First-principles data

formula	space group	system	functional	remark	result	lab value
rhombohedral Li₂ZrTeO₆	R3	+0.8% equibiaxial strain in (0001)	GGA-PBE	without LO-TO splitting	highest phonon wavenumber at q = 0 (without LO–TO splitting) 763 1/cm	-
tetragonal TaN (tantalum mononitride)	I4₁md	-2% equibiaxial strain in (001)	r²SCAN	doubtful	E_strain 25.25 meV/atom	-
hexagonal Mo₃ReS₈	P6̄m2	-	PBE+D3(BJ)	-	average volume per atom 17 A^3/atom	-
orthorhombic Ga₂AlN₃	Immm	-	GGA-PBEsol	-	calculated minimum direct band gap 1.389 eV	Ga2AlN3 (alloy, P63mc): band gap 4.09 eV (film, photoluminescence peak)
monoclinic WMo₂	C2/m	-2% equibiaxial strain in (001)	EAM (force field)	-	E_strain 20.76 meV/atom; ⟨σ_∥⟩ (tension positive) -10.85 GPa	-
orthorhombic WMoAsP	Pmm2	under uniaxial strain of +3% in the [010] direction	GGA-PBE	-	DOS within ~0.4 eV of E_F 0.505 states/eV per atom; E_strain 11.43 meV/atom; uniaxial stress (tension positive) 7.898 GPa	-
orthorhombic Ni₅CuAl₆	Cmmm	+3.6% [001]/[100] shear strain	EAM (force field)	-	E_strain 3.442 meV/atom; shear stress 2.293 GPa	-
orthorhombic LiH₂OCl	Cmcm	+0.75% equibiaxial strain in (100)	GGA-PBE	-	unit-cell parameter a 7.672 angstrom; b-axis length 7.870 angstrom; lattice constant c 7.708 angstrom; calculated density 1.724 g/cm3; average distance from each atom to its closest neighbor 1.447 angstrom; shortest Li nearest-neighbour distance 2.033 angstrom	LiH2OCl (Cmcm): a = 7.626, b = 7.711, c = 7.659 Å (173 K, diffraction, on the paper's own axes); unstrained LiH2OCl (tetragonal): density 1.78 g/cm³
γ-silicon nitride	Fd3̄m	-	SevenNet-0 (machine-learned potential)	-	average volume per atom 8 A^3/atom	Si3N4 (P63/m): volume 10.39 Å³/atom (200 K, diffraction)
monoclinic Mg₂GeSnN₄	Pc	-1% equibiaxial strain in (001)	PBE+D3(BJ)	-	directionally averaged hole effective mass (harmonic mean) 0.518 m_e; E_strain 2.093 meV/atom; ⟨σ_∥⟩ (tension positive) -2.515 GPa	-
SiO2	Fd-3m	at 1.5 GPa	HSE	-	calculated minimum direct band gap 7.085 eV	SiO2 (P42/mnm) at ambient pressure: optical gap 8.75 eV (single crystal, 290 K, optical absorption threshold)
trigonal Al₂Pb	P3̄m1	-	PET-MAD-S 1.6 (machine-learned potential)	without LO-TO splitting	highest phonon wavenumber at q = 0 (without LO–TO splitting) 292 1/cm	-
rhombohedral CoCu₃Al₃	R3m	-1.2% equibiaxial strain in (0001)	EAM (force field)	doubtful: it relaxed to a cell whose proportions differ from the given one's by over 8%	E_strain 1.986 meV/atom; ⟨σ_∥⟩ (tension positive) -1.929 GPa	-
SiGeO4	P-421m	-	GGA-PBEsol	-	calculated bandgap energy 2.6 eV	-
rhombohedral Li₂TaNbO₆	R3̄	under uniaxial strain of +1.5% in the [112̄0] direction	GGA-PBE	-	unit-cell parameter a 5.224 angstrom; lattice constant c 13.79 angstrom; calculated density 5.820 g/cm3; average distance from each atom to its closest neighbor 2.000 angstrom; shortest Nb nearest-neighbour distance 1.992 angstrom; maximum first-shell Nb–neighbour separation r_max 2.004 angstrom	-
HT-clinoenstatite magnesium metasilicate	-	+2% strain along [010], no Poisson relaxation	rigid-ion Morse (force field)	-	E_strain 1.581 meV/atom; uniaxial stress (tension positive) 2.283 GPa	-
HfSiO4	F-43m	+2% biaxial strain in the (001) plane, other dimensions held	GGA-PBE	-	lowest zone-center optical phonon frequency (negative if imaginary) 121.5 1/cm; mean electronic dielectric constant ε_∞ 2.243	unstrained HfSiO4 (phase not stated): electronic permittivity 3.8
LaScAl2N4	R-3m	-	GGA-PBEsol	-	E_form -1.3 eV per atom	-
AgNi	P4/mmm	-	DFT-LDA	-	net magnetization 0.1 μB per atom	-
monoclinic Si₂CO₆	C2	under uniaxial strain of -2.4% in the [010] direction	GGA-PBE	-	electron effective mass 0.74 m_e	-
Ba2F3Cl	R3m	-	SevenNet-0 (machine-learned potential)	-	average volume per atom 25 A^3/atom	-
trigonal Lu₂ScZn₉	P3̄m1	-	PET-OMAD-S (machine-learned potential)	-	lowest zone-center optical phonon frequency (negative if imaginary) 42.76 1/cm	-
monoclinic HfTi₂VO₈	Cm	-3% equibiaxial strain in (001)	SevenNet-0+D3(BJ) (machine-learned potential)	-	E_strain 19.43 meV/atom; ⟨σ_∥⟩ (tension positive) -8.206 GPa	-
CrFeCoCu	F-43m	-	GGA-PBEsol	doubtful	average volume per atom 11 A^3/atom	-